- Mg2LiAu (Fm-3m, #225), m/n superlattice, m = 1, n = 1: GGA-PBEsol V/N 17.2 Å^3/atom
- La2CF (R-3m): PET-MAD-S 1.6 (machine-learned potential) c44 50.34 GPa
- body-centered cubic columbium: r2SCAN meta-GGA V/N 17.9 Å^3/atom [expt.: volume = 18.07 Å³/atom (diffraction)]
- ordered WSSe0.75Te0.25 (Pm, #6): rSCAN conduction-band effective mass 0.45 mₑ